First-principles data

Ge₄MoTi₆W in C2/m by vdW-DF3-opt2 => volume 15.4 Å³ per atom
C₅Nb₃W₂ in P-6m2 by PBEsol => volume 10.9 Å³ per atom
AgAl₄Pd₅ in P4/mmm by r²SCAN => volume 14.6 Å³ per atom
BeTe in F-43m, -1.2% biaxial strain in the (110) plane by PBEsol => volume 21.6 Å³ per atom
vacancy-ordered double perovskite Rb2SnCl6 in Fm-3m by PBEsol+SOC => volume 28.6 Å³ per atom [experimental value: volume 28.94 Å³/atom (diffraction)]
MoRh₂Zn in P4/mmm by HISS => volume 13.7 Å³ per atom
beta-HgI₂, 0.5 GPa by r²SCAN+D3(BJ) => volume 38.4 Å³ per atom [experimental value: HgI2 (Cmc21) at ambient pressure: volume 40.75 Å³/atom (diffraction)]
CdMgSSe in R3m, -2.25% (0001) biaxial strain by r²SCAN => volume 25.0 Å³ per atom
B₄NiW₃ in Cm by PBEsol => volume 9.9 Å³ per atom
CrMgO₂ in P4/mmm by HSE06 (remark: not the ground state; doubtful: it relaxed to a cell whose proportions differ from the given one's by over 8%) => volume 10.1 Å³ per atom
CuPt₂ in P6₃/mmc by HSE06 => volume 14.2 Å³ per atom
GaNi in Cmcm by MACE-MPA-0 (machine-learned potential) => volume 12.8 Å³ per atom [experimental value: GaNi (Pm-3m): volume 12.09 Å³/atom (diffraction)]
As₄Cd₂SiSn in I-42m by HSE06 => volume 26.1 Å³ per atom
N₄NbTiZr₂ in Pmm2 by PET-OMat-S (machine-learned potential) => volume 11.3 Å³ per atom
CdHg₃Se₅Zn in Imm2, 8 GPa by Stillinger-Weber (force field) => volume 23.9 Å³ per atom
AlAsGaN in R3m by PET-OMat-S (machine-learned potential) => volume 16.7 Å³ per atom
As₃Ca₄Cs in P4/mmm by PET-OMAD-S (machine-learned potential) => volume 34.5 Å³ per atom
MgHgS2 in R-3m by SevenNet-0 (machine-learned potential) => volume 24.8 Å³ per atom
Ca₂CuHgP₂ in P-6m2 by HSE06 => volume 21.1 Å³ per atom
As₄HgIn₄Se in R3m by GAM => volume 31.4 Å³ per atom
Br₃FK₂V in Immm by r²SCAN+D3(BJ)-ATM (remark: not the ground state) => volume 26.2 Å³ per atom
AuCu₂Zn in I4/mmm by r²SCAN+rVV10+SOC => volume 13.3 Å³ per atom
Cu₄RhSc in F-43m by SCAN => volume 13.1 Å³ per atom
AgNaSiTe₄Zn in I-4 by LDA => volume 29.4 Å³ per atom